Cr₂WMoN₄ (Cm, No. 8), (100) in-plane biaxial strain of +2.4% / LAK (remark: doubtful: the cells may differ in a second way, such as a distortion that only some of them made, so their differences needn't come from the stated change) / strain-induced change in total energy: 21.10 meV atom⁻¹
BiSbS₃ (R3m, No. 160) / PBE+D3(BJ) / bulk elastic modulus: 38 GPa
α-tin (Fd3̄m, No. 227) / PBE+SOC / mean density of states in a window of roughly ±0.2 eV centred on E_F: 0.075 states/eV per atom
Ca2SrP2O8 (R-3m), +3.6% uniaxial strain along [0001] / PBEsol+D3(BJ) / strain-induced change in total energy: 9.145 meV atom⁻¹ / tension-positive uniaxial stress: 6.881 GPa
SrAgSeBr (P4/nmm, No. 129) / HSE06@PBE / calculated E_gap: 1.49 eV
Mo2ZrN3 (P-3m1) / PBE / cell length a: 2.998 Å / unit-cell edge length c: 16.58 Å / crystallographic density D_x: 8.369 g/cc / average distance from each atom to its closest neighbor: 2.177 Å
Ge₂HfN₄ (R3m, No. 160) / PET-OMAD-S (machine-learned potential) / V/N: 11.2 Å³ per atom
HfNbC₂ (P6̄m2, No. 187) / LAK / calculated E_gap: 0.00 eV
3R-MoSSe (R3m, No. 160), (0001) in-plane biaxial strain of -3% / HSE06@PBE / calculated direct band gap: 2.450 eV
Al₂NP (P3m1, No. 156), sheared by +2.25% between the [0001] and [11̄00] axes / r2SCAN / strain-induced change in total energy: 1.349 meV atom⁻¹ / shear stress σ_s: 1.277 GPa
Ga₃AlN₃P (P3m1, No. 156), sheared by +6.75% between the [0001] and [11̄00] axes / PBE / calculated E_gap: 0.00 eV
Co₂Ni₂GeSi₃ (Pm, No. 6), (100) in-plane biaxial strain of -4.5% / GFN1-xTB (tight binding) / strain-induced change in total energy: 21.50 meV atom⁻¹ / average in-plane stress (tensile positive): -6.405 GPa
SrAl₂PbO₆ (I4̄2m, No. 121) / MACE-MPA-0+D3(BJ) (machine-learned potential) / lowest zone-center optical phonon frequency (negative if imaginary): -133.8 cm⁻¹
Cd3ZnS4 (P3m1) / PBE / lowest zone-center optical phonon frequency (negative if imaginary): 36.56 cm⁻¹
2H-WS2 (P63/mmc), +1.5% biaxial strain in the (0001) plane / GFN1-xTB (tight binding) / V/N: 17.5 Å³ per atom [experimental value: unstrained WS2 (P63/mmc): volume 17.68 Å³/atom (diffraction)]
PdAu₆CuIn₂ (P3m1, No. 156) / MACE-MPA-0 (machine-learned potential) / V/N: 20.4 Å³ per atom